Calculated properties

Compound	Symmetry	Theory	Mean atomic volume [Å³/atom]	experimental value
Sc12Co5Al	Immm, orthorhombic	DFT-PBEsol	18.4	-
HoNiIn5	P4/mmm, tetragonal	r²SCAN+rVV10	21.7	-
Au4Cd10As	R3m, rhombohedral	DFT-r2SCAN	21.1	-
Sn2S3	P-3m1, trigonal	optB86b-vdW	23.3	Sn2S3 (Pnma): volume = 23.34 Å³/atom (diffraction)
CrSi2-type NbGe2	-	DFT-r2SCAN	16.2	-
CaMnSnO4	Imma, orthorhombic	r²SCAN+U	13.7	-
LaCoNi4	Cmmm, orthorhombic	DFT-r2SCAN	14.2	-
Sc3AsSe2	P-3m1	DFT-r2SCAN	20.4	-
Ba2CdS3	Pnma, orthorhombic	r²SCAN+rVV10	27.9	volume = 27.77 Å³/atom (diffraction)
Li5Ba3Ag2	P4/mbm, tetragonal	DFT-r2SCAN	31.4	-
Fe3Co4Ga	P-4m2	DFT-r2SCAN	11.5	-
InB3O6	C2	r²SCANh	11.9	-
Sc2MgGe2	P4/mbm, tetragonal	DFT-r2SCAN	19.3	-
zinc-blende CdTe	-	DFT-HSE06	35.5	volume = 34.01 Å³/atom (diffraction)
CrO(PO4)	P4/n, tetragonal	r²SCAN+rVV10	10.9	-
ScFeGe	P-62m, hexagonal	DFT-r2SCAN	16.3	-
Sr2Ga2TaSbO10	P2/c	DFT-r2SCAN	13.5	-
TmNiGe	Pnma, orthorhombic	DFT-r2SCAN	16.9	-
FeNi6	R-3, rhombohedral	DFT-r2SCAN	10.7	-
BaLaCuS3	Pnma, orthorhombic	DFT-r2SCAN	23.8	-
Sb2SeBr	R-3m, rhombohedral	r²SCAN+rVV10	31.2	-
La5Te7	C2/m	DFT-r2SCAN	37.2	-
Ca2YW2O8(AsO4)	I4_1/a, tetragonal	r²SCAN+rVV10	12.3	volume = 12.41 Å³/atom (293 K, diffraction)
MnTi2S6	P-3m1, trigonal	DFT-r2SCAN	19.9	-
HfRhGe	P-62m	DFT-r2SCAN	16.3	-
Tb3Ni4Si4	Immm, orthorhombic	DFT-r2SCAN	16.6	-
La3Nb2N6	I4/mmm, tetragonal	optB86b-vdW	15.1	volume = 15.17 Å³/atom (155 K, diffraction)
NiAl2O4	Imma	r²SCAN+U	9.5	-
zinc-blende InSb	-	DFT-r2SCAN	35.2	volume = 34.12 Å³/atom (diffraction)
InGa2S4	Fd-3m, cubic	DFT-r2SCAN	20.8	-
CaGa	Cmcm, orthorhombic	optB88-vdW	25.4	-
BaLa4Ti4O15	P3c1, trigonal	DFT-r2SCAN	12.7	-